Computed values

cubic SnPb7S8 [Fm-3m] | r2SCAN | bulk modulus: 58 GPa
Mg3MnO4 [Pmmm] | LDA | bulk modulus: 174 GPa
monoclinic WMnMg2O6 [P2_1/c] | PET-OMat-S (machine-learned potential) | bulk modulus: 131 GPa
rhombohedral ScCdMgN [R3m] | PBEsol | bulk modulus: 72 GPa
Hg2Zn5S7 [I-4m2] | SevenNet-0 (machine-learned potential) | bulk modulus: 63 GPa
IrCuZn6 [Pmm2] | r2SCAN | bulk modulus: 134 GPa
IrCu3Al3 [R3m] | SevenNet-l3i5 (machine-learned potential) | bulk modulus: 151 GPa
tetragonal YSb2O4Cl [P4/mmm] | SevenNet-l3i5 (machine-learned potential) | bulk modulus: 75 GPa
tetragonal Cu3Pt2Co2 [I4mm] | EAM (force field) | bulk modulus: 156 GPa
CsCl-type NpSe | MACE-MPA-0 (machine-learned potential) | bulk modulus: 89 GPa; vs experiment: NpSe (Fm-3m): bulk modulus = 60 GPa
monoclinic Al8Pt4IrAg [P2/m] | PET-OMat-S (machine-learned potential) | bulk modulus: 148 GPa
FeCo6Pd [Pmm2] | MACE-MPA-0 (machine-learned potential) | bulk modulus: 177 GPa